B2 ScMg, under uniaxial strain of +0.8% in the [110] direction / PET-MAD-S 1.6 (machine-learned potential) / strain energy 0.378 meV per atom / uniaxial stress (+ tensile, − compressive) 0.647 GPa
ordered CuGa0.5Al0.5O2 (space group P-3m1, #164), under biaxial strain of +3% in the (0001) plane, other dimensions fixed / r²SCAN / computed bandgap energy 1.51 eV [expt.: unstrained CuGa0.5Al0.5O2 (alloy, R-3m): band gap = 2.84 eV (optical absorption)]